Simulation summary

| crystal | space group | system | theory | calculated band gap [eV] | lab value |
|---|---|---|---|---|---|
| Ti4Zr2Co5Rh | I4/mmm | - | HSE06 | 0.00 | - |
| LaNiBi | F-43m | (110) surface, 11.7 Å film | BLYP | 0.00 | - |
| MgNbOsGa (110) | F-43m, cubic | 19.9 Å slab | LDA | 0.00 | - |
| zincblende CdS | F-43m, cubic | - | PBEsol | 1.01 | band gap 2.42 eV (sphalerite, 298 K) |
| IrB | - | (100) surface slab, ~8 Å thick, outermost Ir replaced by Co | r²SCAN | 0.00 | - |
| Ta6Ru7 (10-11) | R-3m, rhombohedral | 8.7 Å slab | HSE06 | 0.00 | - |
| BeZnSe2 | Pmn2_1, orthorhombic | - | HSEsol | 3.25 | - |
| Na2UO4 | Pbam | - | r2SCAN+D3(BJ)+SOC | 1.89 | - |
| Mg2Rh3Ge2 (10-11) | R-3m, rhombohedral | 10.9 Å slab | HSE06 | 0.00 | - |
| In2SnTeO8 | Cmmm, orthorhombic | - | LDA | 0.61 | - |
| LiHfRhPb | F-43m, cubic | - | HSE06 | 1.61 | - |
| Co2AgAl3 (110) | P4/mmm, tetragonal | 6.0 Å slab | HSE06 | 0.00 | - |
| NaGaAs | C2/m, monoclinic | - | HISS | 0.86 | - |
| Zn2In2S5 | R3m, rhombohedral | two-dimensional crystal, layer number N = 1 | rVV10 | 0.00 | bulk Zn2In2S5 (IIIa, R3m): band gap 2.62 eV (300 K, direct, E perpendicular to c, reflection) |
| MoCoGa (100) | I4mm, tetragonal | 11.0 Å slab | HSE06 | 0.00 | - |
| Sr2MoO4 | Fmmm, orthorhombic | - | TM | 0.00 | Sr2MoO4 (I4/mmm): band gap 0 eV (a metal, no gap) |